DFT results

ZnO [P3m1], -2.4% biaxial strain in the (0001) plane | Tersoff (force field) | lowest zone-center optical phonon frequency (negative if imaginary): -69.71 cm-1
V2SSe2Te [P3m1] | rVV10 | lowest zone-center optical phonon frequency (negative if imaginary): 23.17 cm-1
LiFeBr4 [I-4], at the lattice parameters of LiFeCl4 | PBEsol | lowest zone-center optical phonon frequency (negative if imaginary): 46.42 cm-1
LaNi3Cu2 [P6/mmm], -1.2% isotropic strain within the (0001) plane | PBEsol | lowest zone-center optical phonon frequency (negative if imaginary): 51.96 cm-1
VNbWC3 [I4mm] | PET-MAD-S 1.6 (machine-learned potential) | lowest zone-center optical phonon frequency (negative if imaginary): 63.09 cm-1
H [I4/mmm], at 3 GPa | LDA | lowest zone-center optical phonon frequency (negative if imaginary): 261.9 cm-1
Ga2Al2P3N [R3m] | PBEsol | lowest zone-center optical phonon frequency (negative if imaginary): 64.42 cm-1
Sc3As2S [P-3m1] | SevenNet-l3i5 (machine-learned potential) | lowest zone-center optical phonon frequency (negative if imaginary): 94.14 cm-1
wurtzite indium antimonide [P63mc], -1.5% isotropic strain within the (0001) plane | PET-OMAD-S (machine-learned potential) | lowest zone-center optical phonon frequency (negative if imaginary): 30.07 cm-1 | direction-averaged lattice contribution to the thermal conductivity at 300 K: 8.848 W/mK | in-plane (⊥ c) lattice thermal conductivity at 300 K: 8.119 W/mK | lattice thermal conductivity parallel to c (300 K): 10.31 W/mK | direction-averaged lattice contribution to the thermal conductivity at 300 K with every element isotopically pure: 8.883 W/mK [measured: InSb (F-43m): thermal conductivity = 0.16 W/(cm K) (300 K, lattice part, n-type); unstrained InSb (F-43m): thermal conductivity = 20 W/(m K) (300 K); unstrained InSb (zincblende, F-43m): thermal conductivity = 18 W/(m K) (298 K)]
In4Al2NSbAs4 [Pm], ε_[100] = +0.5%, uniaxial | PBEsol | lowest zone-center optical phonon frequency (negative if imaginary): 32.61 cm-1
Pt7Zn [Fm-3m] | rev-vdW-DF2 | lowest zone-center optical phonon frequency (negative if imaginary): 75.03 cm-1
alpha-SrSiO3 [C2/c], +1.2% biaxial strain in the (001) plane | PBEsol | lowest zone-center optical phonon frequency (negative if imaginary): 83.08 cm-1 | average high-frequency dielectric constant: 2.798 | n_avg (long-wavelength limit, mean over directions): 1.673 [measured: unstrained SrSiO3 (C2/c): refractive index = 1.637 (at 589 nm, greatest principal value, immersion method)]
Ti2Bi5S12 [C2/m] | MACE-MPA-0 (machine-learned potential) | lowest zone-center optical phonon frequency (negative if imaginary): 22.34 cm-1
ordered AlAs0.8Sb0.2 [I-4], ε_[001] = +0.8%, uniaxial | PBEsol | lowest zone-center optical phonon frequency (negative if imaginary): 94.69 cm-1 | direction-averaged lattice contribution to the thermal conductivity at 300 K: 35.80 W/mK | in-plane (⊥ c) lattice thermal conductivity at 300 K: 36.04 W/mK | lattice thermal conductivity parallel to c (300 K): 35.31 W/mK | direction-averaged lattice contribution to the thermal conductivity at 300 K with every element isotopically pure: 36.11 W/mK
ordered Na0.4K0.6Br [C2/m], at the lattice parameters of Na2Tl3Br5 | PBEsol | lowest zone-center optical phonon frequency (negative if imaginary): 40.91 cm-1 | average high-frequency dielectric constant: 2.744 | n_avg (long-wavelength limit, mean over directions): 1.656
CaLaPt4 [F-43m] | PBEsol | lowest zone-center optical phonon frequency (negative if imaginary): 62.27 cm-1 | electron-phonon coupling parameter: 0.521 | electron mean free path at 300 K: 3.865 nm